Calculated properties

formula & symmetry & system & method & remark & result & measured \\
\hline
GaAl$_{3}$C$_{2}$O$_{2}$ & Fmm2 & +1.6% uniaxial strain along [010], other dimensions held & hybrid DFT (HSE06) & - & calculated band gap 1.93 eV & - \\
Mg$_{2}$PN$_{3}$ & Cmc2$_{1}$ & +2% biaxial strain in the (100) plane, other dimensions held & DFT (r2SCAN) & - & mean distance to the nearest neighbour 1.793 Å; shortest distance from Mg to its first shell of neighbours 2.090 Å; longest distance from Mg to its first shell of neighbours 2.156 Å & - \\
platinum monoboride & C2/m & - & OFR2 & - & volume 11.6 Å³ per atom & PtB (P63/mmc): volume = 9.91 Å³/atom (diffraction) \\
GaYN$_{2}$ & P$\bar{4}$m2 & - & DFT (PBEsol) & - & lowest optical phonon at the zone centre (negative if imaginary) 161.8 cm⁻¹; mean electronic relative permittivity 7.180; long-wavelength refractive index (mean over directions) 2.679 & - \\
MnGe & P213 & - & rMS-RPBEl & - & net magnetic moment 1.13 μB per atom & saturation moment per atom = 0.95 μB (B20, in a saturating field, 5 K, approximate; field-induced technical saturation above about 13 T, helimagnet, magnetization curves) \\
Mg4Te2SSe & Pmm2 & - & LAK & doubtful & hole mass (harmonic mean over directions) 0.736 m_e & - \\
VPt2S5Se & P3m1 & - & DFT-LDA & - & net magnetic moment 0.11 μB per atom & - \\
alpha-Zr$_{2}$N$_{2}$S & - & - & DFT (PBEsol) & - & bulk modulus 170 GPa & - \\